DFT results

CrS2 (space group Fd-3m), R-3m starting geometry by rev-vdW-DF2 → mass density 3.726 g/cm³, mean nearest-neighbor separation 2.339 Å, a-axis lattice constant 9.390 Å, smallest separation between any chromium atom and another atom 2.339 Å
BaSrTiNbO6 (space group F-43m) by r2SCAN → mass density 5.921 g/cm³, mean nearest-neighbor separation 2.169 Å, a-axis lattice constant 8.031 Å, average nearest-neighbor distance at the 6-coordinate Ti site 2.000 Å
ZrSi3O8 (space group C2), at a pressure of 9 GPa by PBEsol → mass density 4.400 g/cm³, mean nearest-neighbor separation 1.663 Å, average nearest-neighbor distance at the 4-coordinate Zr site 2.096 Å
SrVS3 (space group P63/mmc) by PBE → mass density 3.713 g/cm³, mean nearest-neighbor separation 2.552 Å, a-axis lattice constant 6.550 Å, unit-cell edge length c 5.651 Å, average nearest-neighbor distance at the 12-coordinate Sr site 3.334 Å
BaCaCd2O4 (space group P4/mmm) by PBEsol → mass density 6.091 g/cm³, mean nearest-neighbor separation 2.311 Å, a-axis lattice constant 4.326 Å, unit-cell edge length c 6.791 Å, average nearest-neighbor distance at the 8-coordinate Ba site 2.844 Å
Y4GaN5 (space group R-3m) by PBE → mass density 5.975 g/cm³, mean nearest-neighbor separation 2.383 Å, a-axis lattice constant 3.417 Å, unit-cell edge length c 40.84 Å, average nearest-neighbor distance at the 6-coordinate Y site 2.425 Å
In2CdSnO4 (space group P4mm) by rVV10 → mass density 6.012 g/cm³, mean nearest-neighbor separation 2.230 Å, a-axis lattice constant 3.991 Å, unit-cell edge length c 9.102 Å, average nearest-neighbor distance at the 4-coordinate In site 2.243 Å
Nb2S2SeTe (space group P3m1) by PBE+D3(BJ) → mass density 6.093 g/cm³, mean nearest-neighbor separation 2.561 Å, a-axis lattice constant 3.394 Å, unit-cell edge length c 12.47 Å, average nearest-neighbor distance at the 6-coordinate Nb site 2.580 Å
PdCoGe (space group P63/mmc) by PBEsol (remark: not the ground state) → mass density 10.01 g/cm³, mean nearest-neighbor separation 2.479 Å, a-axis lattice constant 4.184 Å, unit-cell edge length c 5.208 Å, average nearest-neighbor distance at the 14-coordinate Co site 2.724 Å
bixbyite In2O3, -3% isotropic strain within the (001) plane by r2SCAN → mass density 7.218 g/cm³, mean nearest-neighbor separation 2.120 Å, shortest In nearest-neighbour distance 2.112 Å, largest In–ligand distance in the first coordination shell 2.227 Å, strain along the (001) plane normal 2.959 %; vs observed: unstrained In2O3 (D5_3, Ia-3): density 7.179 g/cm³
Pt5Pd3Pb2Ge2 (space group Pmm2), at a pressure of 4.5 GPa by PBE → mass density 14.84 g/cm³, mean nearest-neighbor separation 2.584 Å, mean first-shell distance at the Pt site 2.892 Å
SrPb (space group Cmcm) by PBE → mass density 6.541 g/cm³, mean nearest-neighbor separation 3.326 Å, a-axis lattice constant 5.131 Å, lattice constant b 12.41 Å, unit-cell edge length c 4.703 Å, average nearest-neighbor distance at the 2-coordinate Pb site 3.154 Å; vs observed: a = 5.018, b = 12.23, c = 4.648 Å (diffraction, on the paper's own axes)